SevenNet-0 (machine-learned potential) gives Tl2SnF6 (P-3m1, No. 164) a volume of 18.2 Å³/atom. PBE predicts that Si6C5Ge (Cm) has a lattice constant a of 14.23 Å, a lattice constant b of 3.172 Å, a lattice constant c of 6.536 Å, a density of 3.483 g/cm³, a mean distance to the nearest neighbour of 1.943 Å and a β of the conventional cell of 103.3 °. HSE06@PBE predicts that LiNCO (R3m, No. 160) has a calculated band gap of 6.22 eV. HSE06 gives a two-dimensional crystal of Bi2Te2S an electron affinity of 4.45 eV. r2SCAN predicts that ordered Sn0.5Si1.5Ge3Pb (P31m, No. 157) (-0.8% biaxial strain in the (0001) plane) has an energy relative to the unstrained cell of 1.551 meV/atom and a mean in-plane stress, positive in tension of -1.215 GPa. GLLB-SC gives ordered Mg0.5Zn0.5SiN2 (P2_1, No. 4) (-4.5% uniaxial strain along [001]) (remark: doubtful) a hole mass (harmonic mean over directions) of 1.542 m_e. r2SCAN predicts that CuSn4 (Ccce, No. 68) (+1.5% biaxial strain in the (010) plane) has a mean in-plane stress, positive in tension of 1.858 GPa. In the lab, unstrained CdTe (F-43m) shows a highest zone-centre phonon of 141 cm⁻¹ (Raman scattering). SevenNet-0 (machine-learned potential) predicts that wurtzite CdTe (P63mc) (+0.5% biaxial strain in the (0001) plane) (remark: without LO-TO splitting) has a top optical phonon of 128 cm-1. PBEsol gives LiPd2FeO4 (C2/m, No. 12) (+2% biaxial strain in the (010) plane) a net moment of 0.28 μB/atom. PBE gives cubic SrHfO3 a volume of 14.2 Å³/atom. PBEsol gives perovskite KZnF3 (Pm-3m) (-2% uniaxial strain along [001]) an energy relative to the unstrained cell of 2.220 meV/atom and a uniaxial stress, positive in tension of -2.418 GPa. PBE gives Y3ScSi6N8O6 (Cm) a calculated band gap of 2.68 eV. r2SCAN predicts that ScLaBiFeO6 (R3, No. 146) (+1.5% uniaxial strain along [0001], other dimensions held) (remark: not the ground state) has a net moment of 0.50 μB/atom. PET-OMat-S (machine-learned potential) gives TiSn3S8 (R-3m, No. 166) a shear modulus (Hill average) of 25.51 GPa, a Young's modulus (Hill average) of 62.44 GPa, an elastic constant C11 of 75.68 GPa, an elastic constant C12 of 21.04 GPa, an elastic constant C13 of 16.60 GPa and an elastic constant C33 of 79.18 GPa. In experiments on GaTe (monoclinic, C2/m), the density is 5.44 g/cm³. PBE+D3(BJ) gives rock-salt GaTe a density of 6.694 g/cm³, a mean distance to the nearest neighbour of 2.903 Å, a lattice constant a of 5.807 Å and a shortest distance from Ga to another atom of 2.903 Å. PBEsol predicts that In3GaSb2P2 (Cmm2) (at 2 GPa) has a lattice constant a of 8.458 Å, a lattice constant b of 8.550 Å, a lattice constant c of 6.046 Å, a density of 5.467 g/cm³, a mean distance to the nearest neighbour of 2.512 Å and a shortest distance from Ga to its first shell of neighbours of 2.403 Å. Experimentally, NiAl (Pm-3m) has a volume of 11.96 Å³/atom (diffraction). PBE predicts that beta-NiAl has a volume of 12.1 Å³/atom. r2SCAN predicts that Pd3Nb2Se8 (Pbam, No. 55) (-2% biaxial strain in the (001) plane) has a hole mass (harmonic mean over directions) of 0.686 m_e, an energy relative to the unstrained cell of 3.632 meV/atom and a mean in-plane stress, positive in tension of -1.205 GPa. PBE gives CaCdSn2 (P4/mmm, No. 123) a volume of 26.2 Å³/atom. PBEsol gives ordered PtGe0.25Si0.75 (Pm, No. 6) (+0.5% uniaxial strain along [010]) a density of states within about 0.2 eV of the Fermi level of 0.230 states/eV per atom, an energy relative to the unstrained cell of 0.168 meV/atom and a uniaxial stress, positive in tension of 0.611 GPa. PET-OMAD-S (machine-learned potential) gives ordered Ta0.2Nb0.8C (P-6m2, No. 187) a volume of 11.3 Å³/atom. PET-OMat-S (machine-learned potential) predicts that Zr2Nb3C2N3 (R3m, No. 160) (-1% biaxial strain in the (11-20) plane) has a volume of 11.6 Å³/atom. GFN1-xTB (tight binding) predicts that SnSi2Ge3 (I-4m2, No. 119) (-1.5% biaxial strain in the (001) plane) has an energy relative to the unstrained cell of 3.498 meV/atom and a mean in-plane stress, positive in tension of -1.541 GPa. PBEsol gives CdHg2Zn3O6 (Cm, No. 8) (-1.5% biaxial strain in the (100) plane) a longest distance from Cd to its first shell of neighbours of 2.230 Å and a strain normal to the (100) plane of 1.650 %. r²SCAN+D3(BJ) predicts that NbWSe4 (P-3m1, No. 164) (-1.6% biaxial strain in the (0001) plane) has a strain normal to the (0001) plane of 0.556 %. r²SCAN+D4 gives CdInAlO4 (R3m, No. 160) a calculated band gap of 1.53 eV. LDA predicts that WO2Cl2 (Pmc2_1, No. 26) (remark: doubtful) has a hole mass (harmonic mean over directions) of 1.792 m_e. GFN1-xTB (tight binding) gives 3R-WS2 (R3m, No. 160) (+3.6% shear strain between [1-100] and [0001]) an energy relative to the unstrained cell of 1.139 meV/atom and a shear stress of 0.628 GPa. r2SCAN predicts that ordered Hf0.25Ti0.75Si0.5Ge0.5 (Pm, No. 6) (-2.25% biaxial strain in the (001) plane) has a lattice constant a of 4.991 Å, a lattice constant b of 3.631 Å, a lattice constant c of 6.860 Å, a density of 6.991 g/cm³, a mean distance to the nearest neighbour of 2.510 Å and a shortest distance from Ge to its first shell of neighbours of 2.537 Å. r2SCAN gives KAg4In6 (P-6m2) a density of 7.319 g/cm³, a mean distance to the nearest neighbour of 2.947 Å, a lattice constant a of 8.177 Å, a lattice constant c of 4.543 Å and a mean distance from the Ag site to its first shell of neighbours of 2.937 Å. PBE predicts that In3Al4P4As3 (R3m, No. 160) has a hole mass (harmonic mean over directions) of 0.209 m_e. PBEsol gives BaSrZrHfO6 (F-43m) an energy of formation of -3.44 eV/atom.